DFT results

crystal	symmetry	case	experimental value	functional	V/N [Å³ per atom]
ordered Mg₀.₄Hg₀.₄Zn₀.₂S	R3m	(112̄0)-plane biaxial strain: -0.75%	-	r²SCAN	23.2
InPt₂Y₂	Immm	-	-	r²SCAN+rVV10	21.7
KRbTiF4Cl2	Cm	-	-	mBEEF	20.9
HfZnN₂	I4̄2d	(001)-plane biaxial strain: +0.8%	-	PBEsol	13.3
Au₂Mn	I4/mmm	-	-	HSE06	17.1
In₂HgTe₄	P4̄2m	-	In2HgTe4 (I-4): volume 33.81 Å³/atom (diffraction)	HSE12	35.9
Co2AlSi	Fm-3m	+0.8% biaxial strain in the (110) plane	-	LDA	10.6
W₂VHf	Cmmm	-	-	LDA	15.6
Zn₅LaP	P4/mmm	-	-	HSE06	20.7
K₂CsBr₃	Immm	at p = 6 GPa	-	r²SCAN	31.9
CClF3	Cmc21	at 4 GPa	-	r²SCAN+D3(BJ)	12.7
V₃Ba₂O₉	P2₁	(001)-plane biaxial strain: +1%	unstrained V3Ba2O9 (P21): volume 14.70 Å³/atom (diffraction)	SevenNet-0 (machine-learned potential)	16.2